alpha-gallium(III) oxide by DFT-r2SCAN -> modulus of rigidity 104 GPa, Young's modulus of elasticity 271 GPa [observed: Ga2O3 (R-3c): Young's modulus 283.4 GPa (film, (0001) face, nanoindentation); Ga2O3 (β, C2/m): shear modulus 88 GPa (298 K, Voigt average of measured single-crystal stiffnesses)]
Zn4Pt17Sb2Cl [P4mm], NM calculation by DFT-r2SCAN -> density 17.15 g/cm³, cohesive energy per atom 4.77 eV per atom, DOS at the Fermi level 0.456 per eV per atom
CuAl2O4 (copper aluminate) [Fd-3m] by DFT-r2SCAN -> theoretical energy gap 0.30 eV
γ-copper iodide by r2SCAN+rVV10 -> ΔEf -0.17 eV per atom [observed: formation enthalpy -67.8 kJ/mol, or -0.351 eV/atom (marshite, 298 K)]
VTi2C3 [P-3m1] by DFT-r2SCAN -> volume 9.7 A^3/atom
GaScO3 [P63cm] by G0W0 from r2SCAN -> theoretical G₀W₀ quasiparticle band gap 5.52 eV
GeSi2Se6 [Fdd2] by DFT-HSE06 -> theoretical lowest direct bandgap 2.79 eV
Nb16PbBa7O48 [Fmm2] by r2SCANh -> theoretical energy gap 3.42 eV
Ba2SeO5 [Pnma] by DFT-HSE06 -> ΔEf -1.91 eV per atom
monoclinic hafnia [P21/c], magnesium replacing hafnium by the study of a defect (r2SCAN, along one configuration coordinate) -> FWHM of the defect emission band at 300 K 0.69 eV, Huang-Rhys factor of the defect 24.9
AlFe3Lu2 [R-3m], (02-21) surface plane by DFT-r2SCAN -> surface formation energy 1.75 J/m2
In4CdAs4Se [R3m] by DFT-HSE06 -> theoretical energy gap 0.43 eV
BeCsP [P4/nmm] by DFT-r2SCAN -> theoretical energy gap 0.00 eV
MgCu2O4 [I41/amd], (105) surface plane by DFT-r2SCAN (remark: may be polar) -> surface formation energy 1.02 J/m2
Sc23YBa24O60 [Pm] by DFT-r2SCAN -> ΔEf -3.42 eV per atom
SrMg2Ga2N4 [Cm] by DFT-HSE06 -> magnetic moment 0.00 μB/atom